{"compound": "La6CN2", "space_group": "P-1", "system": "(110) surface, 12.4 Å film", "method": "HSE06", "remark": "doubtful: the cells may differ in a second way, such as a distortion that only some of them made, so their differences needn't come from the stated change", "work function [eV]": 2.5}
{"compound": "YScIn2N4", "space_group": "No. 11", "system": "substitutional Sr on the Y site, substitution level 1/4", "method": "HSE06", "calculated maximum bandgap in the neighbourhood of the Fermi energy [eV]": 2.015, "calculated occupied-unoccupied gap [eV]": 0.000}
{"compound": "Th3N4", "space_group": "No. 166", "system": "neutral Th monovacancy (6-fold site), 28 atoms/cell", "method": "HSE06", "calculated occupied-unoccupied gap [eV]": 0.000}
{"compound": "V4AlSe8", "space_group": "F-43m", "system": "neutral B interstitial, 26-atom cell", "method": "HSE06", "remark": "doubtful", "total spin moment ms of the cell [Bohr magnetons]": 7, "largest single-site spin moment (m_max) [Bohr magnetons]": 2.059}
{"compound": "HfSSe", "space_group": "No. 12", "method": "LDA", "hole effective mass (harmonic mean over directions) [m0]": 0.266}
{"compound": "BaEuTi2O5", "space_group": "No. 107", "method": "r²SCAN", "electronic DOS in a window of about ±0.4 eV centered on the Fermi energy [states/eV per atom]": 0.697, "spin polarization P close to the Fermi level [%]": 61.41, "largest single-site spin moment (m_max) [Bohr magnetons]": 6.796, "formation energy referenced to the P4/mmm phases of Ba2Ti2O5 and Eu2Ti2O5 [meV/atom]": 16.12}
{"compound": "Ca4GaSb", "space_group": "No. 123", "system": "neutral Ca monovacancy, 24 atoms/cell", "method": "r²SCAN", "electronic DOS in a window of about ±0.4 eV centered on the Fermi energy [states/eV per atom]": 0.535}
{"compound": "Ir7Rh", "space_group": "Fm-3m", "system": "neutral Ir vacancy (next to 12 Ir), 32-atom cell, Rh-rich", "method": "r²SCAN", "remark": "doubtful", "defect formation enthalpy ΔHf [eV]": 1.8}
{"compound": "hexagonal GdInO3", "system": "substitutional N on the O site (site 4 of 4), substitution level 1/18", "method": "r²SCAN", "substitution energy [eV]": 5.4}
{"compound": "Ga4TeSeS2", "space_group": "No. 8", "method": "PET-OMAD-S+D3(BJ) (machine-learned potential)", "atomic volume [Å^3/atom]": 23}
{"compound": "CsSrSbBr6", "space_group": "No. 149", "system": "(11-20) surface plane, film thickness 15.2 Å", "method": "HSE12", "remark": "doubtful: the cells may differ in a second way, such as a distortion that only some of them made, so their differences needn't come from the stated change", "ionization potential (IP) [eV]": 7.0}
{"compound": "CaF2-type NiSi2", "system": "substitutional Be on the Ni site, substitution level 1/8", "method": "PBEsol", "electronic DOS in a window of about ±0.4 eV centered on the Fermi energy [states/eV per atom]": 0.286}
{"compound": "Mg2GeO4", "space_group": "No. 227", "system": "substitutional Sr on the Mg site, substitution level 1/8", "method": "HSE06", "calculated maximum bandgap in the neighbourhood of the Fermi energy [eV]": 4.505, "calculated occupied-unoccupied gap [eV]": 4.505, "measured": "Mg2GeO4 (spinel, Fd-3m): optical gap = 5.1 eV (film, spectroscopic ellipsometry)"}
{"compound": "chalcopyrite CdSiAs2", "space_group": "No. 122", "system": "substitutional Se on the Si site, substitution level 1/10", "method": "r²SCAN", "a [Å]": 5.932, "c-axis lattice parameter [Å]": 11.09, "average nearest-neighbor distance at the 4-coordinate dopant site [Å]": 2.627, "atomic volume change ΔΩ/Ω0 [%]": 1.888}
{"compound": "Sr3In4Ge2", "space_group": "No. 12", "method": "SG4", "remark": "doubtful: it includes the strain energy of another functional's geometry", "ΔEf [eV per atom]": -0.5}
{"compound": "RhPt4", "space_group": "No. 87", "method": "vdW-DF", "electronic DOS in a window of about ±0.4 eV centered on the Fermi energy [states/eV per atom]": 1.611}
{"compound": "IrBi3O7", "space_group": "Cmcm", "system": "N substituting for O (site 2 of 4), 1 in 28", "method": "r²SCAN", "substitution energy [eV]": 2.1}
{"compound": "Pb7S2Se2Te3", "space_group": "No. 2", "system": "neutral Pb monovacancy (next to 2 Se and 4 Te), 28-atom simulation cell, with respect to the elemental phases", "method": "LDA+SOC", "remark": "doubtful: it includes the strain energy of another functional's geometry", "defect formation enthalpy ΔHf [eV]": 2.0}
{"compound": "Sc4InAlN6", "space_group": "No. 25", "system": "substitutional C on the N site (site 1 of 6), substitution level 1/24", "method": "r2SCAN+D3(BJ)", "substitution energy [eV]": 4.0}
{"compound": "Cs2TcCl4I2", "space_group": "No. 139", "system": "neutral Tc monovacancy, 36-atom simulation cell, with respect to the elemental phases", "method": "HSE06", "remark": "doubtful: it includes the strain energy of another functional's geometry", "defect formation enthalpy ΔHf [eV]": 3.1}
{"compound": "Ni2SnSb", "space_group": "No. 59", "system": "(100) surface plane, film thickness 11.9 Å", "method": "PBEsol", "electronic DOS in a window of about ±0.2 eV centered on the Fermi energy [states/eV per atom]": 0.590}
{"compound": "ZrTa3Ir4Si4", "space_group": "Pm", "system": "neutral Ta vacancy (next to 6 Ir, 5 Si, 2 Ta and 2 Zr), 24-atom cell, from the pure elements", "method": "PET-MAD-S 1.6 (machine-learned potential)", "defect formation enthalpy ΔHf [eV]": 2.7}
{"compound": "NaAuI4O12", "space_group": "P1", "method": "HISS", "calculated maximum bandgap in the neighbourhood of the Fermi energy [eV]": 4.390, "calculated occupied-unoccupied gap [eV]": 4.390, "measured": "band gap = 2.6 eV"}
{"compound": "BaAuCu", "space_group": "No. 187", "system": "substitutional Zn on the Au site, substitution level 1/8", "method": "LDA", "remark": "doubtful: it includes the strain energy of another functional's geometry", "substitution energy [eV]": 1.0}
{"compound": "PbCd3SeS3", "space_group": "No. 8", "method": "PET-MAD-S 1.6 (machine-learned potential)", "aggregate shear-wave velocity VS [km s⁻¹]": 1.589, "elastic Debye temperature θD [K]": 177.1}
{"compound": "Ga2TeS4", "space_group": "No. 12", "method": "r2SCAN+rVV10", "remark": "doubtful: it includes the strain energy of another functional's geometry", "ΔEf [eV per atom]": -0.6}
{"compound": "Ba3Ge4", "space_group": "No. 71", "system": "(010) surface plane, film thickness 10.0 Å", "method": "PBEsol", "specific surface energy [J m-2]": 0.8}
{"compound": "ZrCuGaSe3", "space_group": "No. 63", "system": "(110) surface plane, film thickness 10.8 Å", "method": "HSE12s", "ionization potential (IP) [eV]": 5.5}
{"compound": "SiSn", "space_group": "P4322", "system": "(001) surface, 4.5 Å film, hydrogen-capped", "method": "HSE06", "calculated lowest direct band-gap energy E_dir [eV]": 3.265}
{"compound": "Ti3MoPt", "space_group": "No. 63", "method": "SevenNet-0 (machine-learned potential)", "atomic volume [Å^3/atom]": 16}
{"compound": "Ni2AgSi", "space_group": "No. 123", "system": "(110) surface plane, film thickness 7.7 Å", "method": "LDA", "calculated band-gap energy [eV]": 0.0}
{"compound": "Sm2OS2", "space_group": "P21/c", "system": "(010) surface, 3.5 Å film", "method": "PBEsol", "work function [eV]": 5.0}